Computed values

According to DFT-r2SCAN, ZrHfO4 (space group P21/c) (-2.25% uniaxial strain along [001]) (remark: without LO-TO splitting) has a highest Γ-point phonon frequency of 796 1/cm. At the MS2 level, rock-salt ScN (space group Fm-3m) (remark: without LO-TO splitting) shows a highest Γ-point phonon frequency of 339 1/cm. As measured, ScN (Fm-3m) has a highest zone-centre phonon of 340.7 cm⁻¹ (film, spectroscopic ellipsometry). At the DFT-PBE level, a 2D sheet of GaNaSSe (remark: without LO-TO splitting) shows a highest Γ-point phonon frequency of 216 1/cm. According to DFT-PBE, tetragonal HfAl₂CaO₆ (space group P4/mmm, tetragonal) (at a pressure of 6 GPa) (remark: without LO-TO splitting) has a highest Γ-point phonon frequency of 848 1/cm.